Experiment gives YAsO4 (I41/amd) a = 7.039, c = 6.272 Å (chernovite, single crystal). zircon-type YAsO₄ was studied in HSE06 hybrid DFT, where its unit-cell edge length a equals 7.062 Å and its c equals 6.277 Å. Mo1 O7 Te1 Zn2 in P2₁, #4 was studied in RPBE (remark: it relaxed far from the starting structure), where its unit-cell edge length a equals 5.595 Å, its b lattice parameter equals 9.761 Å, its c equals 7.972 Å and its unit cell parameter beta equals 84.40 degrees. B1 Na1 O2 in R-3c, #167 was studied in HSEsol, where its theoretical E_g (direct) equals 5.94 eV. In experiments on Cu2CdSiS4 (Pmn21), a = 7.609, b = 6.481, c = 6.249 Å (single crystal, 296 K, single-crystal XRD, on the paper's own axes). Cu2CdSiS4 in Pmn21 was studied in vdW-DF-cx, where its unit-cell edge length a equals 7.581 Å, its b lattice parameter equals 6.408 Å and its c equals 6.226 Å. Within r2SCAN+rVV10, corrected for spin-orbit coupling, K2ZnSn2Se6 in P4/ncc is found to have a ΔE_f of -0.86 eV atom⁻¹. As measured, Ca1 N2 Zn2 (P-3m1) has a band gap of 1.98 eV (trigonal, isostructural to CaMg2N2, ceramic, 10 K, photoluminescence). Within G0W0 from r2SCAN, Ca1 N2 Zn2 in P-3m1, #164 (single point on the r2SCAN geometry) is found to have a theoretical E_g (direct) of 2.00 eV. Measurements on Ta4AlC3 (P63/mmc) find a = 3.1, c = 24.1 Å (α). Within rVV10, Ta4AlC3 in P63/mmc is found to have a unit-cell edge length a of 3.156 Å and a c of 24.352 Å. In experiments on Co3Sn2S2 (R-3m), the saturation moment per atom is 0.13 μB (shandite). shandite-type Co₃Sn₂S₂ was studied in AM05, where its magnetic moment per atom equals 0.13 μB per atom. Measurements on LaAl3 (P63/mmc) find a = 6.662, c = 4.609 Å (powder, X-ray diffraction). Within SCAN, D019 LaAl₃ is found to have a unit-cell edge length a of 6.702 Å and a c of 4.573 Å. When CuCl (F-43m) is measured, the shear modulus is 8.9 GPa, the Young's modulus is 24.8 GPa, the Poisson's ratio is 0.396 (zincblende, Hill average from single-crystal stiffnesses, ultrasonic pulse), the C11 is 45.4 GPa (sphalerite) and the C12 is 36.3 GPa (sphalerite). Within r2SCAN+D3, zinc-blende CuCl is found to have a rigidity modulus μ of the isotropic aggregate of 8.33 GPa, a tensile modulus (isotropic) of 23.9 GPa, an isotropic transverse contraction ratio of 0.434, an elastic modulus C11 of 66.9 GPa, an elastic modulus C12 of 57.3 GPa and an elastic modulus C13 of 57.3 GPa. In the lab, YSi (Cmcm) shows a formation enthalpy of -135 kJ/mol (298 K). CrB-type YSi in Cmcm, #63 was studied in LAK, where its ΔE_f equals -0.80 eV atom⁻¹. Within r2SCAN meta-GGA, CsCl-type LuPd in Pm-3m is found to have a ΔE_f of -0.92 eV atom⁻¹.